SevenNet-l3i5 (machine-learned potential) run on Co₉Pt₂Pd (P4/mmm, no. 123) finished: elastic constant C44 = 125.9 GPa
PBEsol run on ZrNb₂CN₂ (Immm, no. 71) finished: density of states within about 0.2 eV of the Fermi level = 0.399 states/eV per atom
GLLB-SC run on GaSbTe3 (Cc) finished: calculated band gap = 1.3 eV
AM05 run on InAlO3 (R3m), -1% biaxial strain in the (11-20) plane finished: mean electron effective mass = 0.26 electron masses
r2SCAN run on La₂AlAs₃ (P6̄m2, no. 187) (remark: doubtful: it includes the strain energy of another functional's geometry) finished: formation energy = -1.0 eV per atom
PBEsol run on GeSb₂S₄, two-dimensional structure, lattice parameters set to GeSb₂Se₄ values (remark: doubtful) finished: density of states within about 0.2 eV of the Fermi level = 0.147 states/eV per atom
MACE-MPA-0 (machine-learned potential) run on CdHgZnS₃ (P3m1, no. 156) finished: volume = 24 Å³ per atom
HSE06 run on KLaTi₂O₆ (Amm2, no. 38) finished: calculated band gap = 3.4 eV
PBE run on niobium disilicide (I4/mmm, no. 139), lattice parameters set to WSi₂ values finished: density of states within about 0.2 eV of the Fermi level = 0.320 states/eV per atom, mean Fermi velocity = 6.748 10⁵ m/s
LDA run on AlB₅N₆ (Cm, no. 8) finished: shortest distance from B to its first shell of neighbours = 1.489 Å, longest distance from B to its first shell of neighbours = 1.628 Å
PBEsol run on CoNi₄Si₁₀ (I4/m, no. 87), (001) plane strained biaxially by +2% finished: volume = 13 Å³ per atom
SevenNet-0 (machine-learned potential) run on Au₂CoSn (Fm3̄m, no. 225) (remark: not the ground state) finished: formation energy = 0.2 eV per atom
r2SCAN run on CsCl-type caesium iodide, under 4 GPa pressure (remark: doubtful) finished: hole mass (harmonic mean over directions) = 0.731 m_e
LDA run on magnesium tin nitride (R3m, no. 160), (112̄0) plane strained biaxially by +3%, remaining dimensions unchanged finished: energy relative to the unstrained cell = 20.89 meV/atom, mean in-plane stress, positive in tension = 7.469 GPa
PBE run on LiRuIn₂ (Fm3̄m, no. 225) finished: lowest optical phonon at the zone centre (negative if imaginary) = 139.9 cm⁻¹
PBE run on L10 PtZn (P4/mmm, no. 123), (001) plane strained biaxially by -3.6% finished: lattice constant a = 2.771 Å, lattice constant c = 3.714 Å, density = 15.16 g/cm³, mean distance to the nearest neighbour = 2.700 Å, shortest distance from Pt to its first shell of neighbours = 2.700 Å, longest distance from Pt to its first shell of neighbours = 2.771 Å [experimental value: unstrained PtZn (P4/mmm): a = 2.864, c = 3.51 Å (diffraction)]
HSEsol run on manganese monoselenide (P6₃/mmc, no. 194) finished: calculated band gap = 1.5 eV [experimental value: MnSe (NaCl type, Fm-3m): band gap 2.5 eV]
LDA run on V2Al5 (P4/mbm), +0.5% uniaxial strain along [100] finished: calculated band gap = 0.0 eV
PBE run on InGaSe₂, two-dimensional structure, uniaxial ΔL/L0 = +1.6% along the in-plane direction orthogonal to a shortest lattice vector finished: mean distance to the nearest neighbour = 2.594 Å, height between the outermost atoms = 5.102 Å, shortest distance from In to its first shell of neighbours = 2.645 Å, longest distance from In to its first shell of neighbours = 2.652 Å, transverse strain in the plane = -0.382 %
PBE+D3 run on SiO2 (P6422) (remark: doubtful) finished: hole mass (harmonic mean over directions) = 2.822 m_e
r2SCAN+rVV10 run on PbGe5C2 (P3m1) finished: formation energy = 1.2 eV per atom
rigid-ion Morse (force field) run on nickel orthogermanate (Fd3̄m, no. 227), (001) plane strained biaxially by +1.5% finished: volume = 10 Å³ per atom
PBE run on palmierite-type Sr₃P₂O₈, (0001) plane strained biaxially by +0.8% finished: mean electron effective mass = 0.43 electron masses
rSCAN run on wurtzite lithium chloride finished: volume = 21 Å³ per atom [experimental value: LiCl (Fm-3m): volume 17.00 Å³/atom (diffraction)]
PBEsol run on B₄N₂AsP (P1, no. 1), uniaxial [001] strain of +2% finished: calculated band gap = 0.0 eV
HSEsol run on Ba₂RuSnO₆ (P4/mmm, no. 123), (001) plane strained biaxially by +1% (remark: doubtful) finished: largest spin moment on one atom = 1.189 μB
GFN1-xTB (tight binding) run on In3PAs2 (Imm2) (remark: without LO-TO splitting) finished: highest zone-center phonon frequency = 326 cm⁻¹
HSE06@PBE run on MgZn₂O₃ (Cm, no. 8), (100) plane strained biaxially by +2.4% finished: calculated smallest direct gap = 3.206 eV [experimental value: MgZn2O3 (alloy, P63mc): band gap 3.99 eV (film, optical transmission)]
PBEsol run on PtNi₃Al₄ (R3, no. 146), uniaxial [0001] strain of +0.5% finished: mean transverse strain = -0.162 %
MACE-MPA-0 (machine-learned potential) run on B2 AgMg (Pm-3m), on the lattice of AgCd finished: bulk modulus = 48 GPa [experimental value: unstrained AgMg (Pm-3m): bulk modulus 66 GPa]
PBE run on double perovskite Ba₂CaIrO₆ finished: net magnetic moment = 0.3 μB per atom
r2SCAN run on ScNbCS (R3m, no. 160) finished: volume = 14 Å³ per atom